Computed values

We ran PBE0@PBE on La2YLuO6 in Cm and found that its theoretical smallest direct gap is 6.713 eV.
We ran PBE on N substituting for C in Hf2CH in R-3m (1 in 7) (remark: doubtful: it includes the strain energy of another functional's geometry) and found that its substitutional energy is -1.58 eV.
When the (001) surface of orthorhombic Co3Cu2 in Immm (19.0 Å film) is calculated with r2SCAN, the magnetic moment is 1.09 μB per atom.
We ran LDA on a two-dimensional (2D) nanosheet of orthorhombic Ge2SSe in Pmc2_1 (4 layers) (remark: doubtful) and found that its CBM depth below vacuum is 4.25 eV.
We ran SevenNet-0 (machine-learned potential) on double perovskite strontium copper tungstate and found that its average volume per atom is 13.0 Å^3/atom. As measured, Sr2CuWO6 (I4/m) has a volume of 12.32 Å³/atom (diffraction).
We ran PBEsol on trigonal Al2Ge2Y in P-3m1 and found that its D(E) averaged from about 0.2 eV below to about 0.2 eV above EF is 0.306 states/eV per atom.
We ran PBEsol on HfZrNbN3 in I4mm and found that its average volume per atom is 11.2 Å^3/atom.
When the (11-20) surface of trigonal Pb2SSe2Sn in P3m1 (6.5 Å film) is calculated with LDA, the CBM depth below vacuum is 4.35 eV.
When the (100) surface of tetragonal lithium iron arsenide in P4/nmm (7.6 Å film) is calculated with revPBE (remark: doubtful: it includes the strain energy of another functional's geometry), the surface energy γ is 0.98 J/m².
When Se_Br in a sheet of gold(I) bromide (1 in 18) is calculated with PBEsol (remark: doubtful), the total spin magnetic moment of the cell is 0.497 μB and the highest spin magnetic moment among all atomic sites is 0.145 μB.
When orthorhombic Co3Ir2 in Immm is calculated with PBE, the average volume per atom is 12.5 Å^3/atom.
We ran rev-vdW-DF2 on C_N in orthorhombic boron nitride in Fmm2 (under +0.75% of biaxial strain in the (010) plane, 1 in 12) and found that its substitutional energy is 4.27 eV.
We ran PBE on rhombohedral AlGa in R-3m and found that its a-axis lattice constant is 2.913 angstrom, its cell parameter along the c axis is 14.39 angstrom, its density is 4.555 g/cm3, its average nearest-neighbor distance is 2.913 angstrom and its minimum nearest-neighbour distance is 2.913 angstrom.
We ran HSE06@PBE on monoclinic Ge2STe in Cm and found that its theoretical VBM–CBM gap is 0.76 eV.
We ran PBEsol on monoclinic Br2Cl4Li3Na3 in C2/m (remark: doubtful: the cell and its end members may not have kept one structure) and found that its energy of mixing ΔE_mix (reference states: Li3Cl2Br and Na3Cl2Br, both in space group Immm) is 18.60 meV per atom.
We ran HSE06@PBE on α-tin selenide and found that its theoretical VBM–CBM gap is 0.96 eV. In the lab, SnSe (Pnma) shows a band gap of 0.9 eV (orthorhombic).
We ran r2SCAN on the (11-20) surface of rhombohedral B2NP in R3m (10.1 Å film) (remark: doubtful: the gap is so narrow that the bands may be crossed or inverted) and found that its theoretical smallest direct gap is 0.881 eV.
We ran SevenNet-0 (machine-learned potential) on a neutral Sb vacancy (next to 1 Al and 3 Ga) in Ga2Al3Sb5 in Imm2 (30-atom cell, from the pure elements) and found that its E_f is 2.01 eV.
When a two-dimensional (2D) nanosheet of orthorhombic SSe3W2 in Pmc2_1 (2 layers) is calculated with PBE+D3(BJ) (remark: doubtful), the ionization potential is 5.25 eV.
When the (001) surface of tetragonal strontium tungstate (8.9 Å film) is calculated with HSE06@PBE, the ionization potential is 8.45 eV.
We ran LDA on orthorhombic MoTi in Cmmm and found that its a-axis lattice constant is 3.104 angstrom, its lattice parameter b is 4.602 angstrom and its cell parameter along the c axis is 4.203 angstrom.
When Li_i^{0} in rhombohedral Ga2NP in R3m (28-atom cell, from the pure elements) is calculated with PET-MAD-S 1.6 (machine-learned potential), the E_f is 0.11 eV.
When the (010) surface of monoclinic AlGaIn2N4 in Cm (6.7 Å film) is calculated with HSE06@PBE, the CBM depth below vacuum is 4.28 eV.
When orthorhombic BaCuO3Sr in Pmmn is calculated with SevenNet-l3i5 (machine-learned potential) (remark: without LO-TO splitting), the highest optical phonon frequency at Γ is 535 cm-1.
When a two-dimensional (2D) nanosheet of Cl7FY8 is calculated with PBE (remark: doubtful: the cell and its end members may not have kept one structure), the ΔE_mix vs. isostructural 2D YCl and 2D YF is -5.924 meV per atom.
We ran PBE on the (11-20) surface of trigonal AsGaInP in P3m1 (8.3 Å film) and found that its surface energy γ is 0.47 J/m².
When rhombohedral CdMgSe5Zn3 in R3m is calculated with WC, the theoretical VBM–CBM gap is 0.86 eV.
We ran r²SCAN+rVV10 on the (10-10) surface of cinnabar-type HgSe in P3121 (13.5 Å film) (remark: doubtful: it includes the strain energy of another functional's geometry) and found that its surface energy γ is 0.46 J/m².
We ran PBEsol+D3 on trigonal AlAs2Ga2P in P3m1 (remark: doubtful: it includes the strain energy of another functional's geometry) and found that its enthalpy of formation is -0.40 eV per atom.
We ran optB88-vdW on the (001) surface of monoclinic AgCaZn in C2/m (5.3 Å film) and found that its D(E) averaged from about 0.2 eV below to about 0.2 eV above EF is 0.489 states/eV per atom.
When the (10-11) surface of ilmenite lithium niobate (13.0 Å film) is calculated with HSE06@PBE, the CBM depth below vacuum is 3.02 eV. In experiments on LiNbO3 (R3c), the electron affinity is 1.5 eV.
We ran PET-OMat-S (machine-learned potential) on triclinic AgAu3Pt in P1 and found that its Hill-averaged shear modulus GH is 25.36 GPa, its VRH Young's modulus is 71.80 GPa, its max. Γ phonon freq. (computed cell) is 159.7 cm-1 and its energy of mixing ΔE_mix (reference states: Au4Ag and Pt4Ag, both in space group C2/m) is 5.914 meV per atom.